DFT results

VAu2 (Cmcm, no. 63) / PET-OMat (a learned potential that was trained on PBE), at its own relaxed structure and not DFT's (remark: in space group I4/mmm) / volume per atom: 16.8 Å³/atom [experiment: volume 15.93 Å³/atom (diffraction)]
FeB-type MnB / BLYP / volume per atom: 8.7 Å³/atom [experiment: volume 8.59 Å³/atom (300 K, diffraction)]
rock-salt CaS (Fm-3m) / HSE06 / volume per atom: 23.2 Å³/atom [experiment: volume 23.03 Å³/atom (diffraction)]
SrB6 (Pm-3m) / BLYP / volume per atom: 10.7 Å³/atom
orthorhombic PbHfO3 (Pbam, no. 55) / revPBE / volume per atom: 14.8 Å³/atom [experiment: volume 14.12 Å³/atom (diffraction)]
omega-WB2 / r2SCAN0 / volume per atom: 9.0 Å³/atom [experiment: volume 8.91 Å³/atom (diffraction)]
PbF2 (Fm-3m, no. 225) / HSE06 / volume per atom: 17.6 Å³/atom [experiment: volume 18.02 Å³/atom (diffraction)]
Li2In2SiS6 (Cc, no. 9) / AM05 / volume per atom: 22.3 Å³/atom [experiment: volume 21.87 Å³/atom (296 K, diffraction)]